Calculated properties

monoclinic LiW2N4H3 in No. 6 by DFT-HSE06 -> calculated direct gap E_g^dir 2.77 eV
orthorhombic BaPb2F6 in No. 71 by DFT-HSE06 -> calculated direct gap E_g^dir 6.31 eV, calculated SOC-corrected band gap 5.48 eV, density 6.70 g cm⁻³, energy relative to competing phases 3 meV atom⁻¹
monoclinic Na2Ta2O5F2 in No. 4 by DFT-HSE06 -> calculated direct gap E_g^dir 4.57 eV, calculated SOC-corrected band gap 4.48 eV
monoclinic LiAg3Te2 in No. 7 by DFT-r2SCAN -> calculated direct gap E_g^dir 0.24 eV
Lu8Os3O12F24 in P-4m2 by DFT-HSE06 -> calculated direct gap E_g^dir 5.18 eV
orthorhombic GaAlSiO4 in No. 33 by DFT-HSE06 -> calculated direct gap E_g^dir 4.05 eV
orthorhombic Cs2NaAlP2 in No. 72 by DFT-HSE06 -> calculated direct gap E_g^dir 2.51 eV
rhombohedral lithium hexachloroniobate in No. 148 by DFT-HSE06 -> calculated direct gap E_g^dir 3.24 eV
tetragonal NaAlSiO4 in No. 82 by DFT-HSE06 -> calculated direct gap E_g^dir 6.75 eV
ZrNiGe half-Heusler by DFT-HSE06 -> calculated direct gap E_g^dir 1.42 eV, density 7.41 g cm⁻³
Ti2O3F2 in Cm by DFT-HSE06 -> calculated direct gap E_g^dir 3.67 eV
trigonal Ba2H3I in No. 164 by DFT-HSE06 -> calculated direct gap E_g^dir 3.56 eV
rhombohedral Li3AlCl6 in No. 146 by DFT-HSE06 -> calculated direct gap E_g^dir 6.56 eV, density 1.70 g cm⁻³
K2TiGeSe4 in Fddd by DFT-HSE06 -> calculated direct gap E_g^dir 2.58 eV
monoclinic Hg2MoTe2O8 in No. 15 by DFT-HSE06 -> calculated direct gap E_g^dir 4.20 eV, calculated SOC-corrected band gap 4.03 eV, density 4.55 g cm⁻³, energy relative to competing phases 22 meV atom⁻¹
M'-terbium tantalate by DFT-HSE06 (remark: 4f levels left out) -> calculated direct gap E_g^dir 6.11 eV [expt.: TbTaO4 (C2/c): band gap = 4.0 eV (optical transmittance)]
monoclinic Hg3SO4 in No. 5 by DFT-HSE06 -> calculated direct gap E_g^dir 3.06 eV
rhombohedral NaNbMoO6 in No. 146 by r2SCANh -> calculated direct gap E_g^dir 3.56 eV, density 4.47 g cm⁻³
orthorhombic ZnAu2O4 in No. 70 by DFT-HSE06 -> calculated direct gap E_g^dir 2.62 eV
orthorhombic titanium dioxide in No. 59 by DFT-HSE06 -> calculated direct gap E_g^dir 4.69 eV [expt.: TiO2 (anatase, I41/amd): smallest direct gap = 3.5 eV]
monoclinic NaOH·H2O in No. 9 by DFT-r2SCAN -> calculated direct gap E_g^dir 4.84 eV
ilmenite-type zinc metasilicate by DFT-HSE06 -> calculated direct gap E_g^dir 6.15 eV, density 5.23 g cm⁻³, energy relative to competing phases 142 meV atom⁻¹ [expt.: density = 5.253 g/cm³ (ilmenite, X-ray density, powder X-ray diffraction)]
Na2PtI6 in Fm-3m by DFT-HSE06 -> calculated direct gap E_g^dir 1.00 eV
orthorhombic MgS3 in No. 43 by DFT-HSE06 -> calculated direct gap E_g^dir 2.35 eV